Calculated properties

Q: What does LAK give for HfMoCN (P-6) (at 12 GPa)?
A: The DOS within ~0.4 eV of EF is 0.272 states/eV per atom.

Task: estimate the DFT-PBE result for Zr2Nb4C3N3 (P3m1).
Answer: DOS within ~0.4 eV of EF 0.299 states/eV per atom

Q: What does DFT-r2SCAN give for TaW3S2Se6 (Pm) (uniaxially strained by -0.75% along [001])?
A: The DOS within ~0.4 eV of EF is 0.234 states/eV per atom.

Q: What does optB88-vdW give for alpha-Bi (remark: doubtful)?
A: The DOS within ~0.4 eV of EF is 0.185 states/eV per atom.

Task: estimate the DFT-PBE result for beta-pyrochlore CsW2O6 (+1% (001) biaxial strain).
Answer: DOS within ~0.4 eV of EF 0.505 states/eV per atom, strain energy 2.090 meV/atom and average in-plane normal stress (+ tensile, − compressive) 2.333 GPa

Task: estimate the PBE+rVV10L result for VSnSe4 (P2/m).
Answer: DOS within ~0.4 eV of EF 0.608 states/eV per atom and highest spin moment of any atom 1.074 μ_B

Q: What does DFT-PBE give for TaVS5 (P2/m) (at a pressure of 2 GPa)?
A: The DOS within ~0.4 eV of EF is 0.467 states/eV per atom.

Task: estimate the TPSS result for Mo3W5N8 (C2/m) (+2.4% uniaxial strain along [001]).
Answer: DOS within ~0.4 eV of EF 0.465 states/eV per atom, strain energy 12.71 meV/atom and axial stress under uniaxial loading (tensile positive) 16.87 GPa

Q: What does DFT (LDA) give for V6O13 (C2/m)?
A: The DOS within ~0.4 eV of EF is 0.360 states/eV per atom, the spin polarization near the Fermi level is 50.71 % and the highest spin moment of any atom is 1.072 μ_B.

Task: estimate the vdW-DF-C09 result for Mo2SbTe3 (P3m1).
Answer: DOS within ~0.4 eV of EF 0.756 states/eV per atom

Task: estimate the rev-vdW-DF2 result for AlP2N3 (C2/m) (+1% (001) biaxial strain).
Answer: DOS within ~0.4 eV of EF 0.149 states/eV per atom, strain energy 0.520 meV/atom and average in-plane normal stress (+ tensile, − compressive) 0.916 GPa

Task: estimate the DFT-PBE result for RuCo2NiSi8 (C2/m) (remark: doubtful: the average over energy may be far from the value at the Fermi level itself, and can even change the other way).
Answer: DOS within ~0.4 eV of EF 0.373 states/eV per atom

Q: What does rev-vdW-DF2 give for InB5As6 (Amm2) (at a pressure of 1.5 GPa)?
A: The DOS within ~0.4 eV of EF is 0.103 states/eV per atom.

Q: What does DFT-PBEsol give for Pt8GeSi3 (P2/m) (+1% biaxial strain in the (001) plane, other dimensions held)?
A: The DOS within ~0.4 eV of EF is 0.272 states/eV per atom, the strain energy is 4.884 meV/atom and the average in-plane normal stress (+ tensile, − compressive) is 4.857 GPa.

Q: What does DFT-PBEsol give for Al3V3N8 (P-6) (uniaxial [1-100] strain of +1.6%, laterally clamped) (remark: doubtful)?
A: The DOS within ~0.4 eV of EF is 0.167 states/eV per atom.

Q: What does DFT (LDA) give for Re2PtGa (Pmmm)?
A: The DOS within ~0.4 eV of EF is 0.815 states/eV per atom.

Q: What does DFT-r2SCAN give for CuZn2O3 (P3m1)?
A: The DOS within ~0.4 eV of EF is 0.438 states/eV per atom.

Q: What does DFT-r2SCAN give for ordered Zr0.25Ti0.75WSi2 (Pm)?
A: The DOS within ~0.4 eV of EF is 0.551 states/eV per atom, the spin polarization near the Fermi level is 0.86 % and the highest spin moment of any atom is 0.263 μ_B.

Task: estimate the vdW-DF-cx result for RuCoSi4 (R-3m).
Answer: DOS within ~0.4 eV of EF 0.398 states/eV per atom

Q: What does PBE+D3(BJ) give for ZrP5 (Cmcm)?
A: The DOS within ~0.4 eV of EF is 0.364 states/eV per atom.

Task: estimate the DFT (LDA) result for MgRh6P4 (P-6m2) (+2% (0001) biaxial strain).
Answer: DOS within ~0.4 eV of EF 0.461 states/eV per atom

Q: What does DFT-PBEsol give for BaCoSO (Cmcm) (alternating spin-up and spin-down (100) planes)?
A: The DOS within ~0.4 eV of EF is 0.698 states/eV per atom, the highest spin moment of any atom is 2.131 μ_B and the E − E(FM start) is 5.12 meV per Co atom.
In experiments on BaCoSO (orthorhombic, BaZnSO type, Cmcm), the ordered moment is 2.75 μB (for Co, neutron powder diffraction).

Q: What does DFT-PBEsol give for ordered TiTa0.5Nb0.5O4 (Pm) (remark: doubtful)?
A: The DOS within ~0.4 eV of EF is 0.457 states/eV per atom.

Task: estimate the DFT-PBE result for Cr2MoO9 (Cmmm).
Answer: DOS within ~0.4 eV of EF 0.360 states/eV per atom